Q: What does r2SCAN meta-GGA give for In4NP2As (P-4m2) (Pmm2 configuration, 57% heteroatomic pairs)?
A: The calculated band gap is 0.00 eV.

Q: What does r2SCAN+D3(BJ) give for Ta2CSeTe (P3m1)?
A: The incompressibility is 70 GPa.

Task: estimate the HISS result for CaZn (Pnma).
Answer: average DOS within approximately ±0.2 eV of the Fermi level 0.530 states/eV per atom

Q: What does rSCAN give for LiNbRhGa (F-43m)?
A: The calculated Eg^dir is 1.155 eV.

Task: estimate the HSE06 hybrid DFT result for BaPdGa6 (P4/mmm) (remark: doubtful).
Answer: average DOS within approximately ±0.2 eV of the Fermi level 0.271 states/eV per atom

Task: estimate the vdW-DF-cx result for Sc4PtCu2Ga (R-3m).
Answer: average DOS within approximately ±0.2 eV of the Fermi level 0.739 states/eV per atom

Task: estimate the SevenNet-l3i5 (machine-learned potential) result for Sc2NiAlO6 (R3).
Answer: elastic stiffness coefficient c44 50.49 GPa, ν_VRH 0.339, speed of sound (longitudinal, polycrystalline) 7.054 km s⁻¹, shear sound speed (polycrystalline) 3.478 km s⁻¹ and Debye temperature (elastic) 530.7 K

Q: What does DFT (PBEsol) give for AgCdPS4 (I-4) (using the NaCdPS4 cell parameters)?
A: The calculated Eg^dir is 1.858 eV.

Task: estimate the HSE06 hybrid DFT result for WPtNi2Al4 (R3m) (+2.25% uniaxial strain along [11-20]).
Answer: calculated band gap 0.00 eV

Q: What does DFT (PBEsol) give for Hf2Ga3 (Cmcm)?
A: The atomic volume is 17.4 Å^3/atom.
As measured, Hf2Ga3 (Fdd2) has a volume of 17.53 Å³/atom (diffraction).

Task: estimate the DFT (PBEsol) result for MgInFeCl6 (P312).
Answer: E_form -1.16 eV atom⁻¹

Task: estimate the rigid-ion Morse (force field) result for Mg4Zn3O7 (R3m).
Answer: atomic volume 9.3 Å^3/atom

Task: estimate the DFT (PBEsol) result for Ga2Se3 (P61) ((10-10) biaxial strain, ε∥ = +1%, ε⊥ = 0).
Answer: directionally averaged hole effective mass (harmonic mean) 0.430 mₑ, energy relative to the unstrained structure 1.016 meV/atom and mean biaxial stress (tension positive) 0.846 GPa

Task: estimate the rev-vdW-DF2 result for FeCoPBr (Pmm2).
Answer: E_form -0.11 eV atom⁻¹

Task: estimate the r2SCAN meta-GGA result for NbRh6Ga (P4/mmm).
Answer: E_form -0.47 eV atom⁻¹

Task: estimate the r2SCAN meta-GGA result for Mn3Pt2Fe3 (R-3m) (at 1.5 gigapascals) (remark: not the ground state).
Answer: average DOS within approximately ±0.2 eV of the Fermi level 0.477 states/eV per atom, spin polarization near the Fermi level -46.75 % and largest atomic spin magnetic moment 3.650 μB

Task: estimate the r2SCAN+D3(BJ) result for Ta2BSe2 (R-3m).
Answer: atomic volume 17.7 Å^3/atom

Q: What does r2SCAN meta-GGA give for Ga4P2AsSb (P3m1) (biaxially strained by -1.5% in the (0001) plane)?
A: The atomic volume is 22.3 Å^3/atom.

Task: estimate the DFT (PBEsol) result for Zr3NbGa2C2 (P3m1).
Answer: atomic volume 15.9 Å^3/atom

Task: estimate the vdW-DF result for Ca3V2O8 (C2/m) (-2.25% uniaxial strain along [010], other dimensions held).
Answer: calculated band gap 3.48 eV
In experiments on unstrained Ca3V2O8 (R3c), the band gap is 3.55 eV (powder, UV-vis diffuse reflectance).

Task: estimate the PET-OMAD-S (machine-learned potential) result for Ca5In4Al (P4/mmm).
Answer: atomic volume 26.8 Å^3/atom

Task: estimate the DFT-LDA result for V2InN (P63/mmc) (remark: doubtful: it includes the strain energy of another functional's geometry).
Answer: E_form -0.86 eV atom⁻¹

Q: What does r2SCAN+rVV10 give for MgCrRh4Ga2 (P4/mmm)?
A: The magnetic moment per atom is 0.00 μB/atom.

Q: What does DFT-LDA give for In7GaSb8 (P-4m2) (-1.6% strain applied along the [110] axis)?
A: The energy relative to the unstrained structure is 0.961 meV/atom and the uniaxial tensile stress (negative in compression) is -0.617 GPa.

Task: estimate the CHGNet 0.3.0+D3(BJ) (machine-learned potential) result for C18H8B2N4O4 (P-1).
Answer: lowest ω_opt(Γ) (< 0 if imaginary) 32.30 cm⁻¹

Q: What does DFT (PBEsol) give for La2MnCo3As4 (P-4m2)?
A: The calculated band gap is 0.00 eV.

Q: What does MACE-MPA-0+D3(BJ) (machine-learned potential) give for LaSiTe3 (P-31m)?
A: The atomic volume is 34.3 Å^3/atom.

Task: estimate the SCAN result for TaRu4Ge3 (I4/mmm).
Answer: average DOS within approximately ±0.2 eV of the Fermi level 0.745 states/eV per atom

Q: What does DFT (PBEsol) give for YWO4 (I41/a)?
A: The atomic volume is 12.2 Å^3/atom.

Task: estimate the DFT (PBEsol) result for Fe3Mn2PdNi6 (Pmm2) (remark: doubtful).
Answer: average DOS within approximately ±0.4 eV of the Fermi level 1.041 states/eV per atom, spin polarization near the Fermi level -32.29 % and largest atomic spin magnetic moment 2.930 μB

Q: What does mBEEF give for Ti3Mo5 (P4/mmm) (remark: doubtful: it includes the strain energy of another functional's geometry)?
A: The E_form is -0.12 eV atom⁻¹.

Task: estimate the r2SCAN meta-GGA result for Rh2CuNiAl2 (Cmcm).
Answer: atomic volume 15.3 Å^3/atom